Calculated properties

ordered Cd₀.₅Zn₀.₅S (R3m, no. 160) was studied in PBEsol, where its lowest zone-center optical phonon frequency (negative if imaginary) equals 52.78 cm^-1.
Within r2SCAN, intermetallic CoAl₂ (Cmmm, no. 65) (under 5 GPa) is found to have a calculated electronic band gap of 0.00 eV.
Within LDA, a two-dimensional crystal of WMoS₃Se (remark: doubtful) is found to have an E_vac − E_CBM of 4.49 eV.
Within MACE-MPA-0 (machine-learned potential), Ti8Si5Ge3 (C2/m) (remark: doubtful) is found to have a ΔH_f of -0.50 eV/atom.
Within PBEsol, TiWGe (titanium tungsten germanide) (P-62m, no. 189) (+1% (11-20) biaxial strain, out-of-plane dimension fixed) is found to have an electronic density of states near the Fermi level (within about 0.2 eV) of 0.889 states/eV per atom, an E_strain of 3.390 meV/atom and an average in-plane stress (tensile positive) of 4.015 GPa.
KCuCrN2 (P-4m2) was studied in PBEsol, where its mean atomic volume equals 14.9 Å³/atom.
GaAl₂AsSb₂ (Pm, no. 6) (strained +2.25% in shear between [010] and [100]) was studied in PW91, where its hole effective mass (harmonic mean over directions) equals 0.265 mₑ, its E_strain equals 1.770 meV/atom and its σ_shear equals 0.897 GPa.
Within PBE+D3(BJ), InVO₂Se₂ (P-6m2, no. 187) is found to have a spin polarization ratio near the Fermi energy of -39.65 % and a highest spin moment of any atom of 0.424 Bohr magnetons.
Within PET-OMat-S (machine-learned potential), intermetallic MgLuIn₃Tl₃ (P-4m2, no. 115) is found to have a Hill shear modulus of 10.87 GPa, a Young's modulus (Voigt–Reuss–Hill average) of 29.85 GPa, an elastic tensor component C11 of 58.34 GPa, an elastic tensor component C12 of 33.13 GPa, an elastic tensor component C13 of 29.56 GPa and an elastic tensor component C33 of 53.66 GPa.
Rb2HfF6 (P-3m1) was studied in HSE06@PBE, where its calculated electronic band gap equals 9.28 eV.
Within PBE, GeZrS₃O (Amm2, no. 38) is found to have a ΔH_f of -1.00 eV/atom.
VNbTi₂Si₄ (vanadium niobium titanium silicide) (Pmmm, no. 47) (under 2.5 GPa) was studied in r2SCAN, where its calculated electronic band gap equals 0.00 eV.
K₂CdF₂Cl₂ (I4/mmm, no. 139) was studied in PET-MAD-S 1.6 (machine-learned potential), where its ΔH_f equals -2.23 eV/atom.
VMoC₂ (vanadium molybdenum carbide) (P4/mmm, no. 123) ((110) plane strained biaxially by +0.75%) was studied in PBE, where its lattice strain perpendicular to the (110) planes equals -0.335 %.
Bi₂CdO₄ (bismuth cadmium oxide) (I4/mmm, no. 139) (under 4 GPa) was studied in PBE, where its electronic density of states near the Fermi level (within about 0.2 eV) equals 0.068 states/eV per atom.
Ti₂HfMoC₄ (titanium hafnium molybdenum carbide) (C2/m, no. 12) (ε_[010] = -2.4%, uniaxial) was studied in PET-OMAD-S (machine-learned potential), where its E_strain equals 7.455 meV/atom and its uniaxial stress σ (positive in tension) equals -9.712 GPa.
LiBaLaTeO6 (F-43m) (at 8 GPa) was studied in PBE, where its mean atomic volume equals 12.3 Å³/atom.
fct FePt was studied in SCAN, where its magnetic moment per atom equals 1.78 Bohr magnetons per atom. As measured, it has a net moment of 1.7 μB/atom.
intermetallic CoRuAl₂ (P4/mmm, no. 123) (ε_[001] = -3%, uniaxial) was studied in PBEsol (remark: without LO-TO splitting), where its top zone-centre optical mode equals 413 cm^-1.
Within PBEsol, Ba₂HfTiSe₆ (barium hafnium titanium selenide) (P-3m1, no. 164) (ε_[0001] = +1%, uniaxial) is found to have a calculated electronic band gap of 0.00 eV.
A two-dimensional crystal of ScAsSe₂Te was studied in WC, where its calculated lowest direct band-gap energy E_dir equals 1.270 eV.
BaSrTi₂O₆ (barium strontium titanium oxide) (Cm, no. 8) ((001) plane strained biaxially by -1%) was studied in rigid-ion Morse (force field) (remark: doubtful), where its E_strain equals 1.811 meV/atom and its average in-plane stress (tensile positive) equals -2.404 GPa.
Within r2SCAN, CdZn4SSe4 (Imm2) is found to have a maximum first-shell bond length around zinc of 2.468 Å.
ordered GaP₀.₄As₀.₆ (I-4m2, no. 119) was studied in LDA, where its conduction-band effective mass equals 0.07 mₑ.
I-AuBr (I4₁/amd, no. 141) was studied in PBE+D3(BJ) (remark: doubtful), where its cell parameter along the c axis equals 9.138 Å, its avg. NN distance r_NN equals 2.453 Å and its minimum distance from Au to any other atom equals 2.453 Å. Measurements on AuBr (I41/amd) find a = 6.94, c = 9.252 Å (diffraction).
MnCl₂ (manganese chloride) (C2/m, no. 12) was studied in PET-OMat-S (machine-learned potential) (remark: doubtful: it includes the strain energy of another functional's geometry), where its ΔH_f equals -1.27 eV/atom. In the lab, MnCl2 (trigonal, R-3m) shows a formation enthalpy of -481 kJ/mol, or -1.66 eV/atom (298 K).
Within revTPSS, ordered W₀.₅Mo₀.₅ (R-3m, no. 166) is found to have a calculated electronic band gap of 0.00 eV.
Within PBE, zinc-blende AlSb is found to have a calculated lowest direct band-gap energy E_dir of 1.296 eV. Measurements on it find a smallest direct gap of 2.3 eV.
Within PBE, SnGe₂Se₃ (C2/m, no. 12) (under 1.5 GPa) is found to have a mean atomic volume of 23.8 Å³/atom.
wurtzite InP (P63mc) was studied in PBEsol, where its elastic tensor component C33 equals 132.4 GPa, its elastic tensor component C44 equals 26.65 GPa, its VRH Poisson's ratio equals 0.295, its Vickers hardness (empirical model) equals 4.863 GPa, its longitudinal sound speed in the polycrystalline material equals 4.809 km/s and its transverse sound velocity v_t of the polycrystalline aggregate equals 2.593 km/s. As measured, InP (F-43m) has a Poisson's ratio of 0.292 (isotropic average of measured elastic constants), a microindentation hardness of 4.1 GPa and a longitudinal speed of sound of 5.13 km/s. As measured, InP (zincblende, F-43m) has a transverse speed of sound of 3.1 km/s (300 K).
arsenolite (As₂O₃) (Fd-3m, no. 227) was studied in r2SCAN+D3(BJ) (remark: doubtful: two programs disagree under rev-vdW-DF2), where its avg. NN distance r_NN equals 1.805 Å, its cell length a equals 10.91 Å and its mean As-site bond distance (CN = 3) equals 1.805 Å. Measurements on it find a = 11.07 Å (cubic).
Within SevenNet-0 (machine-learned potential), Ba₂TiPbO₆ (barium titanium lead oxide) (P4/mmm, no. 123) (remark: without LO-TO splitting) is found to have a top zone-centre optical mode of 618 cm^-1.